NH4ZrF5·H2O (P21/c): calculated and measured properties

### Volume
| source | value | notes |
|---|---|---|
| r2SCAN+rVV10 | 9.2 Å³/atom | calculated |
| lab | 9.54 Å³/atom | diffraction |